Calculated properties

Within DFT (LDA), CsCl-type cesium hydride is found to have a volume of 24.4 Å³ per atom. Measurements on CsH (Fm-3m) find a volume of 32.40 Å³/atom (diffraction).

Within DFT-r2SCAN, CoAg (space group P-6m2) is found to have a net moment of 0.91 μB per atom.

Within DFT-PBE, HfMoCo2Si2 (space group Pmc21) is found to have a volume of 13.5 Å³ per atom.

Within DFT-PBE, FeCo2Te4 (space group C2/m) (remark: doubtful) is found to have an energy of formation of -0.12 eV per atom.

Within DFT (LDA), NaLaSn2O6 (space group Fm-3m) (external pressure of 7.5 GPa) is found to have a volume of 12.3 Å³ per atom.

L10 NiFe (space group P4/mmm) (started as Cmmm) was studied in DFT (LDA), where its density of states within about 0.2 eV of the Fermi level equals 0.608 states/eV per atom, its spin polarisation near the Fermi level equals -44.84 % and its largest spin moment on one atom equals 2.689 μB. Experimentally, Fe0.5Ni0.5 (alloy, Fm-3m) has an ordered moment of 2.54 μB (single crystal, for Fe, 300 K, disordered, neutron scattering).

Rb2Te (space group P63/mmc) (at 3 GPa) was studied in PET-MAD-S 1.6 (machine-learned potential), where its lowest optical phonon at the zone centre (negative if imaginary) equals 53.03 cm⁻¹.

Within DFT-r2SCAN, a 2D form of TaNbMo2Se8 (in-plane uniaxial ε = +1.5%, ⊥ shortest lattice translation, other dimensions kept constant) is found to have a density of states within about 0.2 eV of the Fermi level of 0.474 states/eV per atom, an energy relative to the unstrained cell of 2.333 meV/atom and a uniaxial stress, positive in tension of 1.521 N/m.

A 2D form of scandium(III) telluride (uniaxially strained by +2% along a shortest lattice vector) was studied in DFT-PBEsol (remark: doubtful), where its mean electron mass equals 0.46 electron masses.

Within DFT-PBEsol, Ru3Co (space group Pmm2) (fixed Ru3Pt cell) is found to have a mean distance to the nearest neighbour of 2.647 Å and a mean distance from the Co site to its 12 nearest neighbours of 2.679 Å.

Within MACE-MPA-0 (machine-learned potential), Ti2Co2NiSi4 (space group P3m1) is found to have a volume of 13.9 Å³ per atom.

Bi3SbPO4Cl (space group Cm) ((001) plane strained biaxially by +2.4%) was studied in CHGNet 0.3.0 (machine-learned potential), where its volume equals 20.3 Å³ per atom.

calcite-type strontium carbonate (space group R-3c) (uniaxially strained by -1.5% along [1-100]) was studied in DFT-PBEsol, where its volume equals 14.3 Å³ per atom. When unstrained SrCO3 (Pnma) is measured, the volume is 12.76 Å³/atom (diffraction).

Within DFT-PBE, ordered Hg0.5Zn0.5Se (space group P3m1) is found to have a bulk modulus of 48 GPa.

ordered Si0.5Ge0.5 (space group P63/mmc) was studied in PET-OMAD-S (machine-learned potential), where its energy relative to the Cm structure equals 258.9 meV/atom.

Within LAK, WTiRu2O8 (space group P2/m) is found to have a theoretical band gap of 0.00 eV.

cubic CsSnCl3 (space group Pm-3m) was studied in vdW-DF-cx, where its theoretical smallest direct gap equals 0.874 eV. As measured, CsSnCl3 (Pm-3m) has a band gap of 2.83 eV (cubic perovskite, powder, 300 K, UV-visible diffuse reflectance).

Pb2SnSe2Te (space group Imm2) was studied in DFT-PBEsol, where its volume equals 29.4 Å³ per atom.

Zn5HgSe6 (space group P3m1) was studied in SevenNet-0 (machine-learned potential), where its bulk modulus equals 54 GPa.

Within DFT (LDA), ordered CdSe0.5Te0.5 (space group P3m1) is found to have a lattice constant a of 4.398 Å, a lattice constant c of 7.206 Å, a density of 5.936 g/cm³, a mean distance to the nearest neighbour of 2.654 Å, a shortest distance from Te to its first shell of neighbours of 2.745 Å and a longest distance from Te to its first shell of neighbours of 2.784 Å.

Within rev-vdW-DF2, a 2D form of ZrSnS4 (uniaxially strained in-plane by +1.6%, normal to a shortest lattice vector) is found to have an energy relative to the unstrained cell of 1.691 meV/atom and a uniaxial stress, positive in tension of 0.845 N/m.

Within revPBE, ordered Mg0.5Zn0.5O (space group R-3m) (+2.4% (0001) biaxial strain, out-of-plane dimension fixed) is found to have a theoretical smallest direct gap of 2.810 eV. In the lab, Mg0.5Zn0.5O (alloy, P63mc) shows a band gap of 4.5 eV (film).

Within DFT-PBEsol, Fe2Ni2N (space group P4/mmm) (+2.4% biaxial strain in the (001) plane, other dimensions held) is found to have a density of states within about 0.2 eV of the Fermi level of 0.934 states/eV per atom, a spin polarisation near the Fermi level of -65.16 % and a largest spin moment on one atom of 3.101 μB.

TiCoNi3Si10 (space group R3m) was studied in PET-OMat-S (machine-learned potential) (remark: without LO-TO splitting), where its top optical phonon equals 390 cm⁻¹.

Within DFT-PBEsol, Ir2NbVO8 (space group Pmmm) is found to have a density of states within about 0.4 eV of the Fermi level of 0.430 states/eV per atom, a spin polarisation near the Fermi level of 27.05 % and a largest spin moment on one atom of 0.652 μB.

Within DFT-r2SCAN, zirconium germanate (space group Pmn21) ((100) plane strained biaxially by +3%) is found to have a lattice constant a of 3.036 Å, a lattice constant b of 9.613 Å, a lattice constant c of 4.751 Å, a density of 5.457 g/cm³, a mean distance to the nearest neighbour of 1.976 Å and a shortest distance from Zr to its first shell of neighbours of 2.049 Å.

Rh3Al (space group P-6m2) was studied in DFT-PBEsol, where its volume equals 13.6 Å³ per atom.

Within DFT-PBEsol, Zr2TiO6 (space group P-3m1) is found to have a theoretical smallest direct gap of 2.066 eV.

ordered W0.5Mo0.5O3 (space group Pmm2) ((001) plane strained biaxially by -1.2%) was studied in PET-OMat-S (machine-learned potential), where its volume equals 14.2 Å³ per atom.

Within DFT-PBEsol, Ta2Ru2PtCo3 (space group C2/m) is found to have a mean distance from the Pt site to its 12 nearest neighbours of 2.656 Å.

Within DFT-PBE, RuNiSi2 (space group P4/mmm) (external pressure of 1.5 GPa) is found to have a density of states within about 0.2 eV of the Fermi level of 0.363 states/eV per atom and a mean Fermi velocity of 4.626 10⁵ m/s.

ordered InP0.8As0.2 (space group Imm2) was studied in DFT-PBE, where its volume equals 27.0 Å³ per atom.